Relaxed structures from a DFT study of Mn on Nb's site in LiNbO3 (R3c)

They can include metastable forms and reference structures, such as a clean host or a free molecule. Learned potentials proposed many of the starting structures, and made any amorphous part.

A periodic cell (Li16MnNb15O48, charge +2), relaxed in r2SCAN with forces of up to 0.19 eV/Å left:
80
Lattice="-5.1376 -8.8986 0 -10.2753 0 0 -5.1376 -2.9662 -9.2559" pbc="T T T"
Li -12.833 -7.392 -9.239
Li -7.73 -7.417 -9.24
Li -10.258 -2.985 -9.24
Li -5.132 -2.967 -9.208
Nb -10.273 -5.931 -8.574
Nb -18.033 -10.405 -8.52
Nb -12.796 -10.415 -8.52
Nb -15.402 -5.877 -8.522
O -14.495 -10.585 -7.656
O -17.329 -8.855 -7.652
O -14.416 -7.268 -7.653
O -9.267 -7.277 -7.684
O -11.944 -6.141 -7.689
O -9.614 -4.386 -7.683
O -9.408 -10.657 -7.593
O -12.137 -8.867 -7.632
O -6.804 -6.085 -7.634
O -14.786 -4.335 -7.596
O -11.885 -2.853 -7.63
O -6.628 -2.823 -7.587
Li -10.234 -8.883 -6.989
Li -12.844 -4.497 -6.986
Li -7.737 -4.424 -6.982
Li -15.411 -8.902 -6.944
Nb -12.857 -7.429 -6.255
Nb -7.687 -7.415 -6.258
Nb -10.282 -2.948 -6.253
Mn -5.14 -2.958 -6.209
O -10.922 -10.539 -5.468
O -5.955 -4.187 -5.487
O -13.956 -3.064 -5.461
O -16.091 -10.324 -5.36
O -13.84 -8.776 -5.359
O -8.752 -8.766 -5.382
O -16.31 -7.599 -5.355
O -13.498 -5.836 -5.382
O -11.321 -4.306 -5.354
O -8.583 -3.191 -5.376
O -11.171 -7.642 -5.343
O -8.342 -5.843 -5.347
Li -10.278 -5.929 -4.683
Li -7.691 -10.298 -4.59
Li -15.352 -5.982 -4.589
Li -7.787 -1.511 -4.585
Nb -15.411 -8.897 -3.914
Nb -10.228 -8.794 -3.896
Nb -12.779 -4.534 -3.892
Nb -7.819 -4.462 -3.886
O -11.931 -9.105 -3.098
O -6.823 -9.079 -3.058
O -14.723 -7.351 -3.052
O -6.708 -5.785 -3.094
O -4.257 -4.627 -3.13
O -12.191 -2.912 -3.098
O -7.017 -2.906 -3.12
O -9.282 -1.371 -3.053
O -4.148 -1.37 -3.123
O -9.558 -7.33 -2.979
O -11.851 -5.852 -2.978
O -9.426 -4.607 -2.978
Li -5.137 -2.969 -2.371
Li -12.862 -7.463 -2.278
Li -7.659 -7.414 -2.28
Li -10.306 -2.927 -2.277
Nb -5.146 -5.922 -1.625
Nb -7.692 -1.481 -1.628
Nb -2.576 -1.492 -1.628
Nb -10.278 -5.933 -1.473
O -5.823 -4.384 -0.761
O -3.568 -2.851 -0.762
O -6.025 -1.662 -0.753
O -13.511 -8.837 -0.743
O -8.364 -8.849 -0.711
O -11.261 -7.318 -0.666
O -6.143 -7.281 -0.74
O -13.767 -6.129 -0.698
O -8.592 -6.088 -0.658
O -10.985 -4.395 -0.667
O -8.702 -2.812 -0.703
O -11.18 -1.679 -0.735

A periodic cell (Li16MnNb15O48, charge +2, atomic moments summing to 1.8 μB), relaxed in r2SCAN with forces of up to 0.38 eV/Å left:
80
Lattice="-5.1376 -8.8986 0 -10.2753 0 0 -5.1376 -2.9662 -9.2559" pbc="T T T"
Li -12.842 -7.383 -9.231
Li -7.73 -7.403 -9.235
Li -15.403 -3.009 -9.24
Li -10.249 -2.993 -9.243
Nb -12.819 -10.387 -8.558
Nb -10.278 -5.929 -8.562
Nb -17.973 -10.409 -8.542
Nb -15.391 -5.884 -8.527
O -14.487 -10.594 -7.662
O -14.401 -7.285 -7.663
O -9.265 -7.279 -7.677
O -11.945 -6.135 -7.67
O -6.808 -6.119 -7.654
O -14.789 -4.355 -7.657
O -9.6 -4.4 -7.664
O -17.311 -8.875 -7.642
O -12.133 -8.883 -7.624
O -11.859 -2.866 -7.649
O -6.631 -2.832 -7.589
O -9.373 -10.666 -7.539
Li -10.231 -8.847 -6.969
Li -12.892 -4.476 -6.967
Li -7.718 -4.459 -6.98
Li -15.397 -8.901 -6.935
Nb -7.681 -7.413 -6.26
Mn -5.24 -2.822 -6.326
Nb -12.863 -7.426 -6.247
Nb -10.276 -2.955 -6.241
O -10.952 -10.462 -5.453
O -5.956 -4.162 -5.478
O -16.099 -10.33 -5.36
O -13.843 -8.782 -5.359
O -8.751 -8.767 -5.384
O -16.306 -7.598 -5.351
O -13.512 -5.858 -5.355
O -8.319 -5.833 -5.357
O -11.328 -4.304 -5.357
O -14.039 -3.16 -5.446
O -8.584 -3.176 -5.356
O -11.168 -7.631 -5.343
Li -10.275 -5.914 -4.721
Li -7.718 -10.322 -4.59
Li -15.381 -5.931 -4.631
Li -7.798 -1.494 -4.556
Nb -15.413 -8.89 -3.909
Nb -10.231 -8.789 -3.888
Nb -12.8 -4.535 -3.888
Nb -7.779 -4.448 -3.89
O -11.931 -9.093 -3.084
O -6.824 -9.08 -3.055
O -6.691 -5.783 -3.089
O -4.234 -4.642 -3.056
O -12.204 -2.907 -3.111
O -7 -2.894 -3.104
O -9.275 -1.367 -3.051
O -4.156 -1.363 -3.115
O -14.719 -7.362 -3.032
O -9.545 -7.329 -2.981
O -11.839 -5.845 -2.987
O -9.394 -4.613 -2.985
Li -5.125 -2.96 -2.368
Li -12.858 -7.467 -2.298
Li -7.651 -7.421 -2.3
Li -10.304 -2.927 -2.298
Nb -5.141 -5.923 -1.608
Nb -7.693 -1.486 -1.618
Nb -2.578 -1.498 -1.627
Nb -10.275 -5.922 -1.507
O -3.574 -2.853 -0.759
O -8.367 -8.857 -0.711
O -13.51 -8.841 -0.729
O -11.257 -7.31 -0.673
O -6.143 -7.302 -0.737
O -13.775 -6.141 -0.657
O -8.588 -6.095 -0.655
O -10.985 -4.404 -0.698
O -5.836 -4.403 -0.731
O -8.699 -2.828 -0.719
O -11.181 -1.694 -0.748
O -6.025 -1.665 -0.741

A periodic cell (Li16MnNb15O48, atomic moments summing to 2 μB), relaxed in r2SCAN with forces of up to 0.13 eV/Å left:
80
Lattice="-5.1376 -8.8986 0 -10.2753 0 0 -5.1376 -2.9662 -9.2559" pbc="T T T"
Li -15.414 -11.848 -9.249
Li -17.972 -7.422 -9.249
Li -12.853 -7.417 -9.25
Li -5.133 -2.96 -9.15
Nb -18.03 -10.397 -8.527
Nb -12.804 -10.417 -8.53
Nb -15.401 -5.882 -8.532
Nb -10.272 -5.931 -8.548
O -14.51 -10.571 -7.676
O -17.308 -8.847 -7.67
O -12.153 -8.846 -7.674
O -14.422 -7.282 -7.672
O -9.295 -7.301 -7.668
O -11.951 -6.104 -7.674
O -6.817 -6.109 -7.683
O -9.579 -4.4 -7.666
O -11.856 -2.852 -7.681
O -9.369 -10.635 -7.582
O -14.812 -4.365 -7.577
O -6.649 -2.796 -7.579
Li -15.413 -8.901 -6.957
Li -10.266 -8.967 -6.922
Li -12.896 -4.439 -6.929
Li -7.636 -4.419 -6.92
Nb -12.853 -7.429 -6.258
Nb -7.69 -7.413 -6.256
Nb -10.283 -2.95 -6.255
Mn -5.14 -2.964 -6.217
O -10.905 -10.456 -5.379
O -16.108 -10.318 -5.369
O -13.836 -8.789 -5.367
O -8.694 -8.763 -5.361
O -16.299 -7.585 -5.362
O -11.171 -7.635 -5.369
O -13.519 -5.885 -5.365
O -8.354 -5.853 -5.375
O -11.312 -4.306 -5.379
O -6.064 -4.208 -5.367
O -13.891 -3.14 -5.375
O -8.624 -3.142 -5.348
Li -5.128 -5.894 -4.652
Li -7.741 -10.38 -4.648
Li -10.27 -5.923 -4.627
Li -7.697 -1.51 -4.643
Nb -15.412 -8.895 -3.923
Nb -10.264 -8.898 -3.947
Nb -12.852 -4.461 -3.943
Nb -7.697 -4.437 -3.947
O -11.953 -9.096 -3.077
O -6.699 -5.81 -3.073
O -12.176 -2.899 -3.081
O -4.146 -1.372 -3.058
O -6.816 -9.069 -3.046
O -14.717 -7.366 -3.038
O -9.6 -7.38 -3.04
O -11.86 -5.796 -3.045
O -9.36 -4.635 -3.048
O -4.249 -4.633 -3.05
O -7.026 -2.906 -3.038
O -9.296 -1.367 -3.04
Li -12.829 -7.416 -2.294
Li -7.709 -7.407 -2.298
Li -10.278 -2.979 -2.307
Li -5.138 -2.969 -2.326
Nb -10.272 -5.929 -1.579
Nb -5.147 -5.932 -1.618
Nb -7.7 -1.471 -1.62
Nb -2.566 -1.489 -1.623
O -8.375 -8.856 -0.711
O -13.534 -8.837 -0.724
O -11.273 -7.29 -0.728
O -6.132 -7.301 -0.726
O -13.762 -6.119 -0.703
O -8.6 -6.115 -0.714
O -10.957 -4.389 -0.725
O -5.827 -4.395 -0.737
O -8.699 -2.818 -0.705
O -3.559 -2.848 -0.74
O -11.171 -1.657 -0.723
O -6.033 -1.654 -0.73

A periodic cell (Li16MnNb15O48, atomic moments summing to 3.7 μB), relaxed in r2SCAN with forces of up to 0.23 eV/Å left:
80
Lattice="-5.1376 -8.8986 0 -10.2753 0 0 -5.1376 -2.9662 -9.2559" pbc="T T T"
Li -15.418 -11.836 -9.254
Li -7.706 -7.417 -9.249
Li -5.137 -2.953 -9.202
Nb -18.01 -10.391 -8.531
Nb -12.817 -10.408 -8.535
Nb -15.411 -5.916 -8.541
Nb -10.272 -5.919 -8.539
O -14.513 -10.572 -7.673
O -17.31 -8.843 -7.668
O -12.153 -8.846 -7.682
O -14.423 -7.3 -7.668
O -9.288 -7.291 -7.661
O -11.945 -6.112 -7.654
O -6.814 -6.121 -7.677
O -9.574 -4.396 -7.657
O -11.845 -2.844 -7.688
O -9.381 -10.632 -7.581
O -14.766 -4.39 -7.602
O -6.648 -2.805 -7.593
Li -10.249 -8.921 -6.963
Li -15.423 -8.912 -6.945
Li -12.861 -4.426 -6.916
Li -7.647 -4.419 -6.903
Mn -5.095 -3.053 -6.392
Nb -12.866 -7.437 -6.251
Nb -7.704 -7.413 -6.239
Nb -10.277 -2.951 -6.238
O -16.117 -10.316 -5.366
O -13.849 -8.797 -5.364
O -8.709 -8.78 -5.354
O -11.168 -7.707 -5.376
O -16.307 -7.584 -5.354
O -8.362 -5.861 -5.368
O -11.296 -4.313 -5.381
O -6.096 -4.217 -5.383
O -13.842 -3.192 -5.384
O -10.918 -10.514 -5.336
O -13.519 -5.918 -5.344
O -8.625 -3.13 -5.334
Li -2.624 -1.518 -4.691
Li -10.278 -5.915 -4.611
Li -5.132 -5.88 -4.647
Li -7.706 -1.505 -4.635
Nb -12.893 -4.401 -3.97
Nb -7.657 -4.418 -3.955
Nb -15.422 -8.893 -3.914
Nb -10.244 -8.871 -3.904
O -11.946 -9.096 -3.068
O -11.852 -5.768 -3.062
O -6.697 -5.804 -3.06
O -9.342 -4.638 -3.056
O -12.172 -2.886 -3.063
O -6.826 -9.066 -3.04
O -14.724 -7.367 -3.032
O -9.584 -7.35 -3.034
O -4.248 -4.642 -3.024
O -7.024 -2.894 -3.021
O -9.301 -1.357 -3.024
O -4.165 -1.367 -3.033
Li -12.825 -7.389 -2.32
Li -7.701 -7.395 -2.299
Li -10.266 -2.98 -2.334
Li -5.138 -2.974 -2.311
Nb -10.289 -5.899 -1.607
Nb -5.145 -5.926 -1.607
Nb -7.707 -1.468 -1.607
Nb -2.56 -1.486 -1.611
O -8.38 -8.851 -0.711
O -13.536 -8.833 -0.72
O -11.287 -7.274 -0.742
O -6.133 -7.3 -0.723
O -13.763 -6.117 -0.689
O -8.619 -6.123 -0.717
O -10.963 -4.364 -0.729
O -5.825 -4.388 -0.728
O -8.703 -2.827 -0.704
O -3.561 -2.843 -0.73
O -11.172 -1.648 -0.703
O -6.04 -1.65 -0.714
Li -7.71 -4.458 -0.006

A periodic cell (Li16MnNb15O48, charge -2, atomic moments summing to 3.9 μB), relaxed in r2SCAN with forces of up to 0.20 eV/Å left:
80
Lattice="-5.1376 -8.8986 0 -10.2753 0 0 -5.1376 -2.9662 -9.2559" pbc="T T T"
Li -5.1 -2.964 -9.133
Nb -17.974 -10.359 -8.561
Nb -12.81 -10.397 -8.525
Nb -15.407 -5.916 -8.541
Nb -10.27 -5.931 -8.53
O -14.509 -10.566 -7.668
O -9.335 -10.517 -7.708
O -17.268 -8.816 -7.683
O -12.159 -8.827 -7.676
O -14.418 -7.3 -7.671
O -9.306 -7.313 -7.658
O -11.953 -6.088 -7.658
O -6.826 -6.115 -7.688
O -11.828 -2.844 -7.689
O -14.763 -4.392 -7.644
O -9.562 -4.409 -7.648
O -6.671 -2.789 -7.563
Li -15.406 -8.898 -6.955
Li -10.279 -8.996 -6.905
Li -12.918 -4.372 -6.916
Li -7.615 -4.437 -6.886
Mn -5.137 -2.972 -6.309
Nb -12.845 -7.407 -6.231
Nb -7.711 -7.414 -6.236
Nb -10.286 -2.966 -6.241
O -16.114 -10.318 -5.36
O -13.833 -8.792 -5.359
O -11.178 -7.576 -5.357
O -8.424 -5.9 -5.365
O -11.301 -4.317 -5.377
O -13.821 -3.183 -5.352
O -10.902 -10.296 -5.344
O -8.66 -8.784 -5.343
O -16.304 -7.587 -5.346
O -13.563 -5.904 -5.343
O -6.222 -4.384 -5.326
O -8.638 -3.123 -5.325
Li -5.162 -5.896 -4.656
Li -7.65 -1.506 -4.685
Li -2.621 -1.522 -4.681
Li -10.279 -5.927 -4.568
Nb -10.311 -8.999 -3.982
Nb -12.921 -4.383 -3.976
Nb -7.588 -4.441 -3.988
Nb -15.414 -8.901 -3.918
O -9.628 -7.381 -3.071
O -11.894 -5.755 -3.071
O -9.37 -4.663 -3.083
O -12.166 -2.883 -3.054
O -11.98 -9.079 -3.042
O -6.811 -9.061 -3.025
O -14.72 -7.374 -3.028
O -6.721 -5.844 -2.996
O -4.278 -4.631 -3.019
O -7.018 -2.901 -3.011
O -9.309 -1.371 -3.024
O -4.144 -1.365 -2.997
Li -12.801 -7.376 -2.319
Li -7.765 -7.414 -2.323
Li -10.254 -3.037 -2.337
Li -5.14 -2.967 -2.297
Nb -10.246 -5.922 -1.697
Nb -5.151 -5.941 -1.601
Nb -7.703 -1.474 -1.611
Nb -2.555 -1.489 -1.603
O -11.277 -7.272 -0.782
O -10.924 -4.375 -0.758
O -8.373 -8.861 -0.688
O -13.53 -8.846 -0.721
O -6.106 -7.319 -0.692
O -13.736 -6.09 -0.742
O -8.6 -6.145 -0.729
O -5.83 -4.399 -0.71
O -3.551 -2.854 -0.718
O -8.684 -2.837 -0.709
O -6.027 -1.658 -0.714
O -11.162 -1.64 -0.709
Li -10.288 -8.848 -0.015
Li -12.787 -4.457 -0.016
Li -7.731 -4.473 -0.004

A periodic cell (Li16MnNb15O48, charge -4, atomic moments summing to 3.9 μB), relaxed in r2SCAN with forces of up to 0.27 eV/Å left:
80
Lattice="-5.1376 -8.8986 0 -10.2753 0 0 -5.1376 -2.9662 -9.2559" pbc="T T T"
Li -5.13 -2.959 -9.099
Nb -12.837 -10.432 -8.588
Nb -10.258 -5.975 -8.586
Nb -17.991 -10.365 -8.543
Nb -15.408 -5.927 -8.544
O -14.548 -10.539 -7.663
O -9.357 -10.511 -7.701
O -17.268 -8.828 -7.665
O -14.442 -7.312 -7.66
O -6.838 -6.12 -7.677
O -14.714 -4.426 -7.703
O -6.758 -2.856 -7.693
O -11.847 -2.848 -7.674
O -12.201 -8.839 -7.644
O -9.307 -7.333 -7.645
O -11.96 -6.064 -7.639
O -9.589 -4.42 -7.615
Li -15.401 -8.91 -6.959
Li -10.322 -9.019 -6.91
Li -12.904 -4.377 -6.923
Li -7.619 -4.446 -6.906
Nb -12.794 -7.395 -6.286
Nb -10.239 -2.989 -6.282
Mn -5.147 -2.984 -6.282
Nb -7.725 -7.411 -6.231
O -11.159 -7.553 -5.354
O -8.43 -5.898 -5.357
O -16.106 -10.325 -5.343
O -10.966 -10.218 -5.324
O -8.651 -8.794 -5.328
O -13.837 -8.735 -5.31
O -16.318 -7.579 -5.34
O -13.567 -5.898 -5.326
O -6.219 -4.406 -5.323
O -11.235 -4.303 -5.322
O -13.65 -3.173 -5.332
O -8.595 -3.098 -5.333
Li -12.801 -10.362 -4.687
Li -5.156 -5.915 -4.667
Li -12.849 -1.53 -4.68
Li -10.274 -5.915 -4.55
Nb -10.327 -9.007 -3.983
Nb -15.394 -8.942 -3.974
Nb -12.925 -4.384 -4.041
Nb -7.584 -4.426 -3.98
O -9.608 -7.369 -3.076
O -11.849 -5.785 -3.07
O -9.356 -4.635 -3.084
O -11.982 -9.055 -3.003
O -6.815 -9.049 -3.015
O -14.751 -7.39 -2.986
O -6.734 -5.836 -2.992
O -4.282 -4.609 -3.001
O -12.176 -2.91 -2.979
O -6.993 -2.889 -3.002
O -9.299 -1.39 -3.015
O -4.162 -1.38 -2.999
Li -12.808 -7.366 -2.325
Li -7.772 -7.411 -2.318
Li -10.274 -3.055 -2.337
Li -5.122 -2.972 -2.288
Nb -10.283 -5.939 -1.723
Nb -5.111 -5.948 -1.651
Nb -2.517 -1.472 -1.655
Nb -7.715 -1.475 -1.601
O -11.286 -7.283 -0.761
O -8.617 -6.126 -0.763
O -10.927 -4.374 -0.765
O -13.55 -8.85 -0.704
O -8.427 -8.84 -0.73
O -6.116 -7.267 -0.664
O -13.717 -6.082 -0.731
O -5.836 -4.392 -0.695
O -8.664 -2.861 -0.714
O -3.557 -2.804 -0.673
O -11.151 -1.638 -0.707
O -6.04 -1.641 -0.703
Li -10.288 -8.855 -0.028
Li -7.722 -4.512 -0.029
Li -12.781 -4.438 -0.032

A periodic cell (Li16MnNb15O48, charge -3, atomic moments summing to 4.8 μB), relaxed in r2SCAN with forces of up to 0.38 eV/Å left:
80
Lattice="-5.1376 -8.8986 0 -10.2753 0 0 -5.1376 -2.9662 -9.2559" pbc="T T T"
Li -5.148 -2.971 -9.098
Nb -17.994 -10.376 -8.546
Nb -12.848 -10.385 -8.548
Nb -15.404 -5.934 -8.544
Nb -10.274 -5.931 -8.528
O -14.542 -10.556 -7.677
O -9.356 -10.516 -7.697
O -17.28 -8.827 -7.673
O -12.162 -8.82 -7.675
O -14.424 -7.319 -7.664
O -11.956 -6.08 -7.653
O -6.837 -6.125 -7.681
O -14.717 -4.43 -7.708
O -9.559 -4.408 -7.651
O -11.834 -2.852 -7.674
O -6.757 -2.833 -7.707
O -9.32 -7.315 -7.646
Li -15.417 -8.909 -6.956
Li -10.306 -8.999 -6.899
Li -12.922 -4.371 -6.902
Li -7.598 -4.427 -6.914
Mn -5.139 -2.974 -6.285
Nb -12.839 -7.41 -6.231
Nb -7.713 -7.408 -6.234
Nb -10.278 -2.976 -6.234
O -16.103 -10.323 -5.35
O -11.178 -7.552 -5.352
O -8.424 -5.9 -5.36
O -11.228 -4.349 -5.36
O -10.966 -10.216 -5.325
O -13.835 -8.788 -5.347
O -8.658 -8.785 -5.338
O -16.306 -7.589 -5.339
O -13.56 -5.908 -5.337
O -6.223 -4.39 -5.331
O -13.632 -3.194 -5.332
O -8.616 -3.101 -5.335
Li -12.798 -10.383 -4.673
Li -5.159 -5.887 -4.653
Li -12.863 -1.516 -4.67
Li -10.275 -5.935 -4.552
Nb -10.321 -9.013 -3.984
Nb -7.585 -4.432 -3.99
Nb -12.917 -4.349 -3.988
Nb -15.412 -8.897 -3.917
O -9.611 -7.372 -3.079
O -11.851 -5.779 -3.077
O -9.353 -4.641 -3.085
O -11.977 -9.059 -3.002
O -6.81 -9.063 -3.029
O -14.713 -7.376 -3.022
O -6.71 -5.836 -3.003
O -4.273 -4.629 -3.017
O -12.138 -2.895 -3.003
O -7.005 -2.886 -3.009
O -9.308 -1.369 -3.018
O -4.142 -1.393 -3.009
Li -12.795 -7.361 -2.316
Li -7.779 -7.404 -2.311
Li -10.25 -3.043 -2.323
Li -5.138 -2.973 -2.293
Nb -10.278 -5.938 -1.728
Nb -5.15 -5.936 -1.603
Nb -7.705 -1.471 -1.605
Nb -2.563 -1.488 -1.6
O -11.289 -7.273 -0.764
O -8.602 -6.141 -0.766
O -10.919 -4.376 -0.768
O -8.418 -8.852 -0.738
O -13.544 -8.849 -0.708
O -6.111 -7.311 -0.716
O -13.739 -6.084 -0.732
O -5.832 -4.391 -0.709
O -8.674 -2.852 -0.726
O -3.556 -2.857 -0.707
O -6.029 -1.653 -0.703
O -11.175 -1.638 -0.705
Li -10.297 -8.84 -0.016
Li -12.778 -4.462 -0.02
Li -7.74 -4.493 -0.023

A periodic cell (Li16MnNb15O48, charge -1, atomic moments summing to 2.9 μB), relaxed in r2SCAN with forces of up to 0.16 eV/Å left:
80
Lattice="-5.1376 -8.8986 0 -10.2753 0 0 -5.1376 -2.9662 -9.2559" pbc="T T T"
Li -5.14 -2.962 -9.132
Nb -18.006 -10.391 -8.54
Nb -12.822 -10.395 -8.543
Nb -15.405 -5.903 -8.541
Nb -10.274 -5.932 -8.54
O -14.52 -10.568 -7.678
O -17.299 -8.842 -7.673
O -12.159 -8.833 -7.687
O -14.421 -7.293 -7.673
O -9.305 -7.308 -7.657
O -11.954 -6.091 -7.663
O -6.823 -6.122 -7.696
O -9.571 -4.406 -7.657
O -11.844 -2.85 -7.688
O -9.352 -10.632 -7.581
O -14.813 -4.384 -7.573
O -6.667 -2.78 -7.579
Li -15.411 -8.902 -6.959
Li -10.281 -8.987 -6.899
Li -12.911 -4.402 -6.898
Li -7.621 -4.418 -6.905
Mn -5.137 -2.964 -6.302
Nb -12.849 -7.421 -6.245
Nb -7.698 -7.414 -6.245
Nb -10.276 -2.957 -6.245
O -10.875 -10.39 -5.362
O -16.114 -10.321 -5.366
O -13.833 -8.796 -5.366
O -16.296 -7.58 -5.359
O -11.173 -7.619 -5.371
O -8.365 -5.861 -5.379
O -11.289 -4.317 -5.378
O -6.116 -4.219 -5.359
O -13.838 -3.185 -5.36
O -8.67 -8.767 -5.345
O -13.536 -5.905 -5.346
O -8.625 -3.123 -5.337
Li -5.138 -5.864 -4.667
Li -7.65 -1.511 -4.668
Li -2.622 -1.513 -4.665
Li -10.272 -5.93 -4.591
Nb -10.295 -8.972 -3.975
Nb -12.895 -4.392 -3.977
Nb -7.63 -4.428 -3.974
Nb -15.412 -8.897 -3.921
O -11.975 -9.09 -3.061
O -9.628 -7.397 -3.066
O -11.87 -5.762 -3.063
O -6.697 -5.826 -3.059
O -9.336 -4.647 -3.071
O -12.159 -2.885 -3.061
O -6.812 -9.062 -3.036
O -14.714 -7.374 -3.028
O -4.248 -4.64 -3.02
O -7.028 -2.905 -3.011
O -9.303 -1.369 -3.031
O -4.142 -1.365 -3.015
Li -12.816 -7.385 -2.312
Li -7.745 -7.409 -2.316
Li -10.259 -3.007 -2.319
Li -5.135 -2.97 -2.322
Nb -10.277 -5.929 -1.654
Nb -5.151 -5.935 -1.613
Nb -7.705 -1.466 -1.612
Nb -2.558 -1.49 -1.612
O -8.377 -8.861 -0.701
O -13.546 -8.84 -0.711
O -11.289 -7.281 -0.749
O -6.128 -7.311 -0.719
O -13.767 -6.116 -0.693
O -8.61 -6.135 -0.737
O -10.938 -4.386 -0.743
O -5.833 -4.398 -0.725
O -3.554 -2.851 -0.726
O -8.696 -2.822 -0.701
O -6.036 -1.65 -0.718
O -11.162 -1.646 -0.709
Li -10.282 -8.862 -0.003
Li -12.813 -4.46 -0.002
Li -7.732 -4.466 -0.003

A periodic cell (Li16MnNb15O48, charge +1, atomic moments summing to 1 μB), relaxed in r2SCAN with forces of up to 0.18 eV/Å left:
80
Lattice="-5.1376 -8.8986 0 -10.2753 0 0 -5.1376 -2.9662 -9.2559" pbc="T T T"
Li -12.845 -7.403 -9.245
Li -7.721 -7.426 -9.244
Li -10.268 -2.969 -9.244
Li -5.137 -2.963 -9.161
Nb -10.273 -5.933 -8.562
Nb -18.035 -10.407 -8.516
Nb -12.799 -10.422 -8.516
Nb -15.408 -5.879 -8.521
O -14.51 -10.584 -7.667
O -17.325 -8.854 -7.659
O -14.422 -7.274 -7.658
O -9.286 -7.294 -7.676
O -11.951 -6.127 -7.683
O -6.819 -6.101 -7.654
O -9.6 -4.398 -7.669
O -11.872 -2.86 -7.658
O -9.396 -10.654 -7.589
O -12.148 -8.858 -7.646
O -14.804 -4.357 -7.581
O -6.659 -2.818 -7.581
Li -15.416 -8.903 -6.957
Li -10.248 -8.924 -6.958
Li -12.861 -4.477 -6.964
Li -7.703 -4.416 -6.947
Nb -12.856 -7.432 -6.259
Nb -7.694 -7.418 -6.255
Nb -10.289 -2.946 -6.252
Mn -5.125 -2.955 -6.205
O -10.899 -10.511 -5.416
O -16.104 -10.318 -5.365
O -13.841 -8.781 -5.361
O -8.73 -8.77 -5.373
O -16.31 -7.593 -5.357
O -11.172 -7.64 -5.35
O -13.501 -5.855 -5.374
O -8.357 -5.85 -5.361
O -11.324 -4.304 -5.362
O -5.997 -4.206 -5.422
O -8.614 -3.169 -5.357
O -13.928 -3.11 -5.403
Li -10.274 -5.919 -4.679
Li -7.705 -10.328 -4.598
Li -15.382 -5.912 -4.634
Li -7.748 -1.513 -4.593
Nb -15.412 -8.892 -3.919
Nb -10.244 -8.836 -3.917
Nb -12.815 -4.509 -3.905
Nb -7.772 -4.45 -3.914
O -11.941 -9.104 -3.088
O -6.823 -9.081 -3.056
O -6.705 -5.795 -3.09
O -4.253 -4.64 -3.079
O -12.185 -2.91 -3.088
O -7.028 -2.911 -3.077
O -9.284 -1.367 -3.052
O -4.146 -1.379 -3.102
O -14.723 -7.359 -3.042
O -9.575 -7.362 -2.997
O -11.854 -5.832 -3.004
O -9.396 -4.629 -3.011
Li -5.139 -2.974 -2.364
Li -12.852 -7.449 -2.276
Li -7.674 -7.414 -2.282
Li -10.293 -2.946 -2.293
Nb -5.15 -5.929 -1.616
Nb -7.701 -1.48 -1.619
Nb -2.574 -1.491 -1.623
Nb -10.277 -5.933 -1.514
O -3.568 -2.852 -0.751
O -8.374 -8.852 -0.716
O -13.526 -8.838 -0.734
O -11.27 -7.307 -0.691
O -6.145 -7.295 -0.733
O -13.768 -6.13 -0.696
O -8.599 -6.099 -0.681
O -10.976 -4.393 -0.692
O -5.83 -4.391 -0.749
O -8.707 -2.817 -0.704
O -11.179 -1.671 -0.727
O -6.032 -1.658 -0.741

A periodic cell (Li16MnNb15O48, charge +1, atomic moments summing to 2.8 μB), relaxed in r2SCAN with forces of up to 0.32 eV/Å left:
80
Lattice="-5.1376 -8.8986 0 -10.2753 0 0 -5.1376 -2.9662 -9.2559" pbc="T T T"
Li -12.856 -7.401 -9.241
Li -7.706 -7.403 -9.247
Li -15.401 -2.985 -9.206
Li -10.267 -2.973 -9.246
Nb -10.28 -5.937 -8.556
Nb -17.999 -10.386 -8.529
Nb -12.808 -10.409 -8.537
Nb -15.397 -5.882 -8.531
O -14.492 -10.595 -7.664
O -17.288 -8.841 -7.664
O -14.412 -7.277 -7.666
O -9.279 -7.283 -7.664
O -11.956 -6.123 -7.672
O -6.816 -6.106 -7.683
O -9.606 -4.4 -7.663
O -11.863 -2.846 -7.657
O -9.365 -10.58 -7.58
O -12.151 -8.873 -7.643
O -14.807 -4.339 -7.627
O -6.638 -2.839 -7.566
Li -7.734 -4.449 -6.985
Li -15.393 -8.903 -6.949
Li -10.249 -8.889 -6.933
Li -12.894 -4.453 -6.949
Nb -12.859 -7.428 -6.25
Nb -7.671 -7.422 -6.26
Mn -5.134 -2.842 -6.349
Nb -10.284 -2.956 -6.239
O -10.924 -10.438 -5.444
O -16.102 -10.326 -5.362
O -13.832 -8.791 -5.364
O -8.706 -8.75 -5.363
O -16.289 -7.595 -5.361
O -11.166 -7.621 -5.362
O -13.525 -5.875 -5.356
O -8.292 -5.821 -5.378
O -11.332 -4.306 -5.367
O -6 -4.187 -5.351
O -13.992 -3.183 -5.414
O -8.599 -3.169 -5.348
Li -10.258 -5.918 -4.67
Li -7.728 -10.349 -4.61
Li -15.396 -5.926 -4.639
Li -7.694 -1.514 -4.625
Nb -15.406 -8.901 -3.915
Nb -10.258 -8.848 -3.931
Nb -12.838 -4.508 -3.911
Nb -7.754 -4.442 -3.886
O -11.944 -9.097 -3.082
O -6.82 -9.081 -3.054
O -6.704 -5.8 -3.066
O -12.202 -2.906 -3.105
O -4.153 -1.376 -3.11
O -14.724 -7.368 -3.03
O -9.583 -7.364 -3.016
O -11.859 -5.822 -3.011
O -9.4 -4.642 -3.02
O -4.252 -4.647 -3.041
O -7.015 -2.91 -3.046
O -9.281 -1.371 -3.042
Li -12.846 -7.445 -2.288
Li -7.682 -7.425 -2.302
Li -10.296 -2.958 -2.303
Li -5.132 -2.966 -2.349
Nb -5.144 -5.933 -1.6
Nb -7.698 -1.473 -1.612
Nb -2.576 -1.496 -1.629
Nb -10.273 -5.93 -1.541
O -3.575 -2.851 -0.755
O -8.373 -8.86 -0.713
O -13.518 -8.829 -0.722
O -11.263 -7.301 -0.703
O -6.133 -7.316 -0.719
O -13.76 -6.121 -0.686
O -8.593 -6.119 -0.68
O -10.96 -4.393 -0.715
O -5.838 -4.406 -0.725
O -8.704 -2.816 -0.708
O -11.182 -1.679 -0.74
O -6.031 -1.656 -0.732
